Simulation summary

According to RPBE, the (110) surface of Ni2GaAl (Fm-3m) (slab: large) has a ΔE_H (RPBE) of -0.21 eV.
At the r²SCAN+U level, a neutral oxygen-site vacancy in Mn₂Sc₃AlO₈ (P4₃32) shows a net magnetic moment of the vacancy supercell relative to the pristine supercell of 0.00 μB.
At the r²SCAN+U+rVV10 level, Ni₂SnO₄ (Fd3̄m) shows a max. atomic moment of 1.70 μB, a saturation magnetisation μ_0M_s of 0.00 T and a magnetic energy difference ΔE = E_other − EFM (lowest-energy other order) of -5 meV per magnetic atom.
At the r2SCAN level, a single antimony impurity atom in NiPtSi₄ (P4/mmm) shows a dissolution energy of antimony of 1.77 eV, an antimony solution energy E_sol at saturation of 1.95 eV, a lattice volume change per dissolved antimony atom of 14.1 Å3 and an excess of the dissolution enthalpy at saturation over its element-referenced value of 0.18 eV.
According to r2SCAN, LaPd₅(202̄1) (P6/mmm) has an E_surf of 1.43 J/m^2.
According to r²SCAN+rVV10, BiIF₂ (P3̄m1) has a calculated density of 6.80 g/cm3, an energy relative to competing phases of 135 meV atom⁻¹ and an E_coh per atom of 3.26 eV per atom.
According to r2SCAN, Ba₄Eu₄Zn₃PtO₁₅ (P6₃mc) has a calculated density of 7.50 g/cm3, an energy relative to competing phases of 7 meV atom⁻¹ and an E_coh per atom of 5.08 eV per atom.
According to an estimate of Ce³⁺'s light (r²SCAN+U ΔSCF and a learned potential's force constants), Ba₂MgS₃ (Pnma) has an estimated Ce³⁺ Stokes shift of 0.15 eV and an estimated spectral width of each of the two luminescence bands of trivalent cerium at 300 K of 152 meV.